Simulation summary

When orthorhombic PtSi (Pnma) (+1% biaxial strain in the (001) plane) is calculated with PET-OMAD-S (machine-learned potential) (remark: without LO-TO splitting), the maximum zone-center phonon frequency (no LO-TO splitting) is 412 cm⁻¹.
When W2MoS6 (P3m1) is calculated with rVV10 (remark: without LO-TO splitting), the maximum zone-center phonon frequency (no LO-TO splitting) is 445 cm⁻¹.
We ran PBE on Tl2CdGeTe4 (No. 121) (+2% uniaxial strain along [001], other dimensions held) (remark: without LO-TO splitting) and found that its maximum zone-center phonon frequency (no LO-TO splitting) is 204 cm⁻¹.
When AlN (F-43m) is measured, the highest zone-centre phonon is 646 cm⁻¹ (film, infrared spectroscopic ellipsometry). We ran AM05 on aluminum nitride (AlN) (-2.4% biaxial strain in the (0001) plane, other dimensions held) (remark: without LO-TO splitting) and found that its maximum zone-center phonon frequency (no LO-TO splitting) is 757 cm⁻¹.
When CuAu-ordered GaAlAs2 (P-4m2) (+2% biaxial strain in the (001) plane) is calculated with PET-OMat-S (machine-learned potential) (remark: without LO-TO splitting), the maximum zone-center phonon frequency (no LO-TO splitting) is 347 cm⁻¹.
When Ge4Si3C3 (No. 160) is calculated with GFN1-xTB (tight binding) (remark: without LO-TO splitting), the maximum zone-center phonon frequency (no LO-TO splitting) is 881 cm⁻¹.
When hexagonal close-packed iridium (-1% biaxial strain in the (0001) plane) is calculated with GFN1-xTB (tight binding) (remark: without LO-TO splitting), the maximum zone-center phonon frequency (no LO-TO splitting) is 102 cm⁻¹.
When La3ScAg4 (No. 229) is calculated with PET-OMat-S (machine-learned potential) (remark: without LO-TO splitting), the maximum zone-center phonon frequency (no LO-TO splitting) is 119 cm⁻¹.
We ran PET-OMat-S+D3(BJ) (machine-learned potential) on ordered W0.5Mo0.5O2 (No. 187) (-3% biaxial strain in the (0001) plane) (remark: without LO-TO splitting) and found that its maximum zone-center phonon frequency (no LO-TO splitting) is 768 cm⁻¹.
When LaIrGe3 (No. 107) (at 2 GPa) is calculated with PBE (remark: without LO-TO splitting), the maximum zone-center phonon frequency (no LO-TO splitting) is 254 cm⁻¹.
We ran PBE on fluorite-type nickel disilicide (-1% uniaxial strain along [111]) (remark: without LO-TO splitting) and found that its maximum zone-center phonon frequency (no LO-TO splitting) is 322 cm⁻¹.
When SiC (3-layer polytype, F-43m) is measured, the highest zone-centre phonon is 795 cm⁻¹ (Raman). When 4H-SiC (P63mc) (started as P63mc (form 1)) is calculated with PBEsol (remark: without LO-TO splitting), the maximum zone-center phonon frequency (no LO-TO splitting) is 908 cm⁻¹.